r²SCAN gives B2 Ba2 Mg1 S6 (R-3m, No. 166) (remark: has imaginary modes; without LO-TO splitting) a top zone-centre optical mode of 838 1/cm. r²SCAN predicts that K2Pb(OH)6 (R-3) (remark: without LO-TO splitting) has a top zone-centre optical mode of 3468 1/cm. r2SCAN+U predicts that NiAlW2O8 (P1) (remark: without LO-TO splitting) has a top zone-centre optical mode of 883 1/cm. r²SCAN predicts that aluminum(III) oxide (C2/m, No. 12) (remark: without LO-TO splitting) has a top zone-centre optical mode of 927 1/cm. Experiment gives Al2O3 (corundum, R-3c) a highest zone-centre phonon of 751 cm⁻¹ (ceramic, Raman backscattering). r2SCAN+rVV10 gives YAuSnSeS2 (Cmcm) (remark: has imaginary modes; without LO-TO splitting) a top zone-centre optical mode of 327 1/cm. r2SCAN+U gives Ag1 Co2 Cu1 F8 (Cmmm, No. 65) (remark: has imaginary modes; without LO-TO splitting) a top zone-centre optical mode of 475 1/cm. r²SCAN gives Mg1 P2 (Pna21, No. 33) (remark: without LO-TO splitting) a top zone-centre optical mode of 467 1/cm. r2SCAN+rVV10 gives Ag3 As1 Se4 (Pmn21, No. 31) (remark: without LO-TO splitting) a top zone-centre optical mode of 279 1/cm. r2SCAN+rVV10 gives elemental sulfur (P3221, No. 154) (remark: without LO-TO splitting) a top zone-centre optical mode of 505 1/cm. In experiments on S (orthorhombic (rhombic), Fddd), the highest zone-centre phonon is 473 cm⁻¹ (polycrystal, 300 K, Raman-active Ag internal mode, Raman scattering). r2SCAN+rVV10 predicts that Ag1 Cu1 Sn1 Te3 (P21/m, No. 11) (remark: has imaginary modes; without LO-TO splitting) has a top zone-centre optical mode of 223 1/cm. r²SCAN predicts that calcium tetrafluoroborate (C2/m, No. 12) (remark: without LO-TO splitting) has a top zone-centre optical mode of 1183 1/cm. r2SCAN+U gives Ca2 Co1 O6 Re1 (P21/c, No. 14) (remark: without LO-TO splitting) a top zone-centre optical mode of 786 1/cm. r2SCAN+U predicts that Zn2Mn(PO4)2 (P21/c) (remark: without LO-TO splitting) has a top zone-centre optical mode of 1119 1/cm. r2SCAN+rVV10 predicts that Sn3TeSe8 (R-3m) (remark: without LO-TO splitting) has a top zone-centre optical mode of 248 1/cm. r2SCAN+U gives Cr2 Fe1 O6 Ti1 (P1, No. 1) (remark: without LO-TO splitting) a top zone-centre optical mode of 676 1/cm. r²SCAN predicts that C6 Cs2 K1 Mn1 N6 (P21/c, No. 14) (remark: without LO-TO splitting) has a top zone-centre optical mode of 2174 1/cm. When C6 Cs2 K1 Mn1 N6 (P21/c) is measured, the highest zone-centre phonon is 2116 cm⁻¹ (powder, infrared absorption). r2SCAN+U gives Fe8 Mn1 O16 Zn3 (P-4m2, No. 115) (remark: without LO-TO splitting) a top zone-centre optical mode of 657 1/cm. r2SCAN+rVV10 predicts that In1 S3 Sb1 (C2/m, No. 12) (remark: has imaginary modes; without LO-TO splitting) has a top zone-centre optical mode of 320 1/cm. r2SCAN+U predicts that Ca1 Fe1 La1 O6 Ta1 (Pc, No. 7) (remark: without LO-TO splitting) has a top zone-centre optical mode of 765 1/cm. r²SCAN gives wurtz-stannite Li2CdSiS4 (remark: without LO-TO splitting) a top zone-centre optical mode of 540 1/cm. r2SCAN+U predicts that Fe1 O7 P2 Zn1 (P-1, No. 2) (remark: without LO-TO splitting) has a top zone-centre optical mode of 1162 1/cm. r2SCAN+U gives Sr3Sn2MoO9 (C2/m) (remark: has imaginary modes; without LO-TO splitting) a top zone-centre optical mode of 831 1/cm. r2SCAN+rVV10 gives PbCu(SO4)(OH)2 (P21/m) (remark: without LO-TO splitting) a top zone-centre optical mode of 3566 1/cm. r2SCAN+rVV10 predicts that Ba3GeS5 (I4/mcm) (remark: without LO-TO splitting) has a top zone-centre optical mode of 421 1/cm. r²SCAN predicts that nordenskiöldine (CaSn(BO3)2) (remark: without LO-TO splitting) has a top zone-centre optical mode of 1241 1/cm. r2SCAN+U predicts that Ni2TiO4 (Fd-3m) (remark: without LO-TO splitting) has a top zone-centre optical mode of 766 1/cm. r²SCAN predicts that NaH3Se2O6 (P21/c) (remark: has imaginary modes; without LO-TO splitting) has a top zone-centre optical mode of 2759 1/cm. r²SCAN predicts that half-Heusler ScPtSb (remark: without LO-TO splitting) has a top zone-centre optical mode of 228 1/cm. r²SCAN predicts that As1 Fe1 Ti1 (P-62m, No. 189) (remark: without LO-TO splitting) has a top zone-centre optical mode of 305 1/cm. r2SCAN+U gives B7 Fe3 O14 (Cc, No. 9) (remark: without LO-TO splitting) a top zone-centre optical mode of 1403 1/cm. r²SCAN predicts that Bi2 Cu1 O6 Sb1 (P21/c, No. 14) (remark: without LO-TO splitting) has a top zone-centre optical mode of 639 1/cm. r2SCAN+rVV10 gives tricalcium diphosphide (C2/m, No. 12) (remark: without LO-TO splitting) a top zone-centre optical mode of 342 1/cm.